DFT results

With r²SCAN, we obtain for HfO₂ in P4₂/nmc (+1.5% axial strain in the [001] direction) (remark: without LO-TO splitting) a highest-frequency Γ mode without LO–TO splitting of 690 cm^-1. In the lab, unstrained HfO2 (P21/c) shows a highest zone-centre phonon of 773 cm⁻¹ (Raman scattering).